{"formula": "Ti₇Te", "sg": "Fm3̄m, #225", "case": "under 3 GPa pressure", "xc": "r2SCAN", "volume per atom [Å³/atom]": 17.0}
{"formula": "MoPd8", "sg": "I4/mmm", "case": "+0.75% biaxial strain in the (001) plane", "xc": "MEAM (force field)", "volume per atom [Å³/atom]": 14.8}
{"formula": "IrGe", "sg": "F4̄3m, #216", "xc": "HSE06", "volume per atom [Å³/atom]": 20.5, "expt.": "IrGe (Pnma): volume = 15.37 Å³/atom (diffraction)"}
{"formula": "CsTlF₂", "sg": "Amm2, #38", "xc": "HSE06", "volume per atom [Å³/atom]": 26.9}
{"formula": "C₁₀H₇Sb₃", "sg": "P1̄, #2", "xc": "r2SCAN+rVV10", "volume per atom [Å³/atom]": 15.0}
{"formula": "FeCo₂Al₃", "sg": "I4/mmm, #139", "xc": "HSE06", "volume per atom [Å³/atom]": 11.2}
{"formula": "C₆H₄BClF₃AsO₂", "sg": "C2/c, #15", "xc": "HSE06+D3", "volume per atom [Å³/atom]": 14.1}
{"formula": "SrPdBr₆", "sg": "R3̄, #148", "case": "-1% [11̄00] uniaxial strain", "xc": "HSE06", "volume per atom [Å³/atom]": 31.1}
{"formula": "BaSr2AlO4F", "sg": "I4/mcm", "case": "-1.6% biaxial strain in the (110) plane", "xc": "PBEsol", "volume per atom [Å³/atom]": 14.2}
{"formula": "C10H8I2N2Pt", "sg": "C2/c", "case": "at 1.5 GPa", "xc": "PET-OMat-S+D3(BJ) (machine-learned potential)", "remark": "doubtful: it relaxed to a cell whose proportions differ from the given one's by over 8%", "volume per atom [Å³/atom]": 11.4, "expt.": "C10H8I2N2Pt (C2/c) at ambient pressure: volume = 13.24 Å³/atom (295 K, diffraction)"}
{"formula": "InGaBi2", "sg": "I-42d", "case": "+3.6% biaxial strain in the (001) plane", "xc": "PBEsol", "volume per atom [Å³/atom]": 35.4}
{"formula": "Ga₅N₄P", "sg": "I4̄m2, #119", "case": "biaxially strained by -0.5% in the (001) plane", "xc": "GFN1-xTB (tight binding)", "volume per atom [Å³/atom]": 14.7}
{"formula": "Sr₂Er₂Cr₄O₁₁", "sg": "Cmmm, #65", "xc": "PBE+U", "volume per atom [Å³/atom]": 12.2}
{"formula": "Ca3ZnO", "sg": "Pm-3m", "case": "-1% biaxial strain in the (110) plane", "xc": "MACE-MPA-0 (machine-learned potential)", "volume per atom [Å³/atom]": 22.5}
{"formula": "In2GaPAs2", "sg": "Imm2", "xc": "MACE-MPA-0 (machine-learned potential)", "volume per atom [Å³/atom]": 26.5}
{"formula": "Sb₈S₉", "sg": "R3̄m, #166", "case": "-1.6% [11̄00] uniaxial strain", "xc": "optPBE-vdW", "volume per atom [Å³/atom]": 26.4}